U2Ni2In (P4/mbm): theory against experiment

Lattice constant c
- calculated, PBEsol: 3.285 Å
- expt.: 3.576 Å (Mo2FeB2 type, powder, X-ray diffraction)
- expt.: 3.572 Å (X-ray diffraction)

Lattice constant a
- calculated, PBEsol: 7.445 Å
- expt.: 7.39 Å (Mo2FeB2 type, powder, X-ray diffraction)
- expt.: 7.374 Å (X-ray diffraction)